ordered Ga0.875Al0.125P0.75Sb0.25 [Pm] / MACE-MPA-0 (machine-learned potential) / volume: 23.0 Å³/atom
MgCu2SiO4 [P-3m1], at 2 gigapascals / GGA-PBE / volume: 10.9 Å³/atom
K3W4O12 [Im-3m], at 16 gigapascals / MACE-MPA-0 (machine-learned potential) / volume: 12.3 Å³/atom
W2IrAg [Pmm2] / GGA-PBE / volume: 15.7 Å³/atom
ordered Cs0.5Rb0.5Cl4 [Pc], +0.75% (100) biaxial strain / MACE-MPA-0 (machine-learned potential) / volume: 35.1 Å³/atom
LuN [Fm-3m] / PET-OMAD-S (machine-learned potential) / volume: 12.7 Å³/atom; vs expt.: volume = 13.53 Å³/atom (diffraction)
SbAlSe2Te [R3m] / PBE+D3(BJ) / volume: 25.3 Å³/atom
ordered PbGeSe1.5Te1.5 [Cm], uniaxial strain ∥ [010]: +3% / PET-OMat-S (machine-learned potential) / volume: 29.1 Å³/atom
ZrW2MoN4 [P3m1], uniaxial strain ∥ [11-20]: +3% / GGA-PBEsol / volume: 10.5 Å³/atom
TiSi4C5 [R3m] / GFN1-xTB (tight binding) / volume: 11.3 Å³/atom
ordered Sn0.2Ge0.8Te [Cm], uniaxial strain ∥ [100]: -1.2% / PET-OMAD-S (machine-learned potential) / volume: 26.9 Å³/atom
ordered Sc0.4In0.4Al0.2N [I4mm], uniaxial strain ∥ [001]: +1.6% / PET-OMat-S (machine-learned potential) / volume: 11.8 Å³/atom
LiInAuSn [F-43m] / r²SCAN+D3(BJ) / volume: 20.0 Å³/atom
hafnium silicate (HfSiO4) [Cmmm] / WC / volume: 10.2 Å³/atom; vs expt.: HfSiO4 (I41/amd): volume = 10.73 Å³/atom (diffraction)
Mg3CTe [Pm-3m] / SevenNet-l3i5 (machine-learned potential) / volume: 18.2 Å³/atom
ordered Ge0.5Si0.5O2 [Cmmm], -1.5% (001) biaxial strain / DFT-LDA / volume: 8.2 Å³/atom
ordered Hg0.5Zn0.5Te [R3m] / MACE-MPA-0 (machine-learned potential) / volume: 33.3 Å³/atom
MnP-type NiSi [Pnma], at 8 GPa / PET-OMat-S (machine-learned potential) (remark: doubtful: it relaxed to a cell whose proportions differ from the given one's by over 8%) / volume: 11.6 Å³/atom; vs expt.: NiSi (Pnma) at ambient pressure: volume = 12.15 Å³/atom (diffraction)
Sb2STe2 [R3m], +1% (0001) biaxial strain / DFT-LDA / volume: 28.3 Å³/atom
BaHfO2F2 [R3m] / GGA-PBE (remark: doubtful) / volume: 14.9 Å³/atom
Ag2In [P63/mmc] / PET-MAD-S 1.6 (machine-learned potential) / volume: 19.2 Å³/atom
zinc-blende indium nitride / DFT-LDA / volume: 15.4 Å³/atom; vs expt.: InN (P63mc): volume = 15.39 Å³/atom (diffraction)
HgSiNP [P3m1] / PET-OMat-S (machine-learned potential) / volume: 17.7 Å³/atom
GeCd2Zn5O8 [P3m1] / GGA-PBEsol / volume: 13.2 Å³/atom